Simulation summary

We ran DFT (PBEsol) on AlRhRu2 (P4/mmm) and found that its second-order elastic constant C13 is 209.4 GPa, its second-order elastic constant C33 is 378.3 GPa, its second-order elastic constant C44 is 143.4 GPa, its ν_H is 0.344, its isotropic aggregate V_P is 6.115 km s⁻¹ and its polycrystalline transverse sound velocity is 2.983 km s⁻¹. We ran SevenNet-0 (machine-learned potential) on AgYSe2 (P-421m) and found that its G_Hill is 20.71 GPa, its Hill-averaged Young's modulus is 54.51 GPa, its second-order elastic constant C11 is 75.96 GPa, its second-order elastic constant C12 is 40.23 GPa, its second-order elastic constant C13 is 36.91 GPa and its second-order elastic constant C33 is 66.52 GPa. We ran HSE06+D3(BJ) on carbon suboxide (Cmce) (remark: doubtful: it includes the strain energy of another functional's geometry) and found that its formation energy per atom is -0.19 eV per atom. We ran HSEsol on ZnRu2Mo (Fm-3m) (remark: without LO-TO splitting) and found that its ω_max(Γ) is 255 cm-1. We ran SCAN+rVV10 on Ir4HgGa3 (P4/mmm) and found that its reflectivity at 589 nm is 45.93 %, its refractive index n (λ = 589 nm) is 2.884, its k at 589 nm is 2.500, its refractive index n (λ = 193 nm) is 2.517 and its k at 193 nm is 2.132. When FeCoRuGe (R3m) is calculated with HISS (remark: doubtful: it includes the strain energy of another functional's geometry), the total energy minus that of the P3m1 configuration in which 33% of pairs are unlike is -15.62 meV per atom. When AlCr (P4/nmm) is calculated with r2SCAN meta-GGA, the cell volume per atom is 12.9 A^3/atom. When BiIrTe (Pmn21) is calculated with SCAN (remark: doubtful: it includes the strain energy of another functional's geometry), the formation energy per atom is -0.34 eV per atom. When wadsleyite (magnesium orthosilicate) (Imma) is calculated with EV93, the median photon energy hν for optical transitions is 13.07 eV. When CdAg2GeS3Se (Cm) is calculated with r2SCAN meta-GGA, the θ_D^el is 207.2 K. We ran DFT-LDA on HgKRbTe (F-43m) and found that its hole effective mass (harmonic mean over directions) is 0.469 mₑ, its G_Hill is 10.88 GPa, its Hill-averaged Young's modulus is 27.75 GPa, its second-order elastic constant C11 is 29.91 GPa and its second-order elastic constant C12 is 15.99 GPa. When Sr2MgH6 (P-3m1) (+2% uniaxial strain along [11-20]) is calculated with mBEEF (remark: doubtful), the hole effective mass (harmonic mean over directions) is 0.630 mₑ. When AuAg7Ca2P4 (Pm) (-2.4% biaxial strain parallel to (001)) is calculated with SevenNet-l3i5 (machine-learned potential), the strain energy is 6.905 meV per atom and the avg. in-plane stress (+ = tension) is -2.474 GPa. We ran r2SCAN meta-GGA on W7Ta (P4/mmm) and found that its formation energy per atom is -0.06 eV per atom. When Al3S4 (P-43m) is calculated with r2SCAN meta-GGA, the formation energy per atom is -1.02 eV per atom. When Zr4N3 (R3m) (-1.6% biaxial strain parallel to (0001)) is calculated with MACE-MPA-0 (machine-learned potential), the strain energy is 8.203 meV per atom and the avg. in-plane stress (+ = tension) is -5.950 GPa. When In4AgCuAu2Te8 (Amm2) (+3% biaxial strain parallel to (001)) is calculated with PET-OMat-S+D3(BJ) (machine-learned potential), the cell volume per atom is 32.7 A^3/atom. We ran DD-r2SCANH on orthorhombic calcium zirconate (Pnma) (at a pressure of 12 GPa) and found that its calculated smallest valence-to-conduction band gap at the same k-point is 6.637 eV. When RhFeBaO6 (P312) (at a pressure of 3 GPa) is calculated with PBEsol+SOC (remark: doubtful), the net spin moment is 0.12 μB per atom. When Zr2I5F (Amm2) is calculated with HSE06+D3(BJ), the cell volume per atom is 34.7 A^3/atom. When ZnFe2Ti (P4/mmm) is calculated with HSE06 hybrid DFT (remark: doubtful: it includes the strain energy of another functional's geometry), the formation energy per atom is -0.01 eV per atom. When TiAg2MgSe4 (I-4) is calculated with r2SCAN+D3(BJ), the hole effective mass (harmonic mean over directions) is 0.978 mₑ. When Pd2Si (P-62m) (-1% biaxial strain in the (11-20) plane) is calculated with r2SCAN meta-GGA, the cell volume per atom is 14.0 A^3/atom. In experiments on unstrained Pd2Si (P-62m), the volume is 13.94 Å³/atom (diffraction). When AgRaSF (P4/nmm) ([001] axis strained uniaxially by -1.5%) is calculated with HSEsol, the calculated band gap E_g is 2.17 eV.